Simulation summary

Formula, Symmetry, Case, Functional, Remark, Result, experimental value
Ti₂Nb₄Ni₉, P1̄, -, DFT-HSE06, -, calculated band gap 0.00 eV, -
PbFCl-type ErOCl, -, -, SevenNet-l3i5 (machine-learned potential), -, energy of formation -3.10 eV/atom, ErOCl (phase not stated): formation enthalpy -991 kJ/mol (298 K)
In₄SiO₈, C2/m, under 12 GPa, DFT-PBEsol, -, volume 11.6 Å³/atom, -
SrLa₂RuO₆, R3̄, -, HSE12, -, calculated band gap 2.77 eV, -
Sn₄SiCGe₄, P1, biaxially strained by +0.5% in the (001) plane, PET-OMAD-S (machine-learned potential), -, volume 23.8 Å³/atom, -
In₂AlNAs₂, P3̄m1, -, DFT-PBEsol, -, elastic constant C33 144.9 GPa; elastic constant C44 48.20 GPa; Poisson's ratio (Hill average) 0.339; longitudinal speed of sound in a polycrystal 4.612 km/s; transverse speed of sound in a polycrystal 2.275 km/s; elastic Debye temperature 291.9 K, -
PdPt₃In₄, Im3̄m, +0.75% [110] uniaxial strain, DFT-PBEsol, -, "density of states within about 0.2 eV of the Fermi level 0.349 states/eV per atom; energy relative to the unstrained cell 0.142 meV/atom; uniaxial stress, positive in tension 0.331 GPa", -
MgMn₃SSe₃, P3m1, -, PBEsol+SOC, -, "largest spin moment on one atom 4.358 μB; largest orbital moment on one atom, in size 0.010 μB", -
paramontroseite VO₂, Pnma, biaxially strained by -1.6% in the (010) plane, DFT-r2SCAN, -, lattice constant a 9.133 Å; lattice constant b 2.844 Å; lattice constant c 4.731 Å; density 4.483 g/cm³; mean distance to the nearest neighbour 1.835 Å; shortest distance from O to its first shell of neighbours 1.819 Å, "VO2 (Pnma): a = 9.39, b = 2.93, c = 4.89 Å (diffraction, on the paper's own axes); unstrained VO2 (paramontroseite, orthorhombic, Pnma): density 4 g/cm³"
Ba₂Au₂Te₂Se, C2/m, -, sX-LDA, -, calculated band gap 1.23 eV, -
Be₂Zn₂STe₃, R3m, -, DFT-HSE06, -, volume 23.3 Å³/atom, -
Cs₂LiTiCl₆, P3̄m1, -, SevenNet-0 (machine-learned potential), without LO-TO splitting, top optical phonon 295 cm-1, -